Simulation summary

formula; space group; system; theory; calculated smallest direct gap [eV]; measured
SrMg3SiN4; I41/a; on the r2SCAN structure; r²SCANh; 4.17; -
Li2In2GeSe6; Cc; on the r2SCAN+rVV10 structure; HSE06; 2.16; band gap 2.3 eV (powder)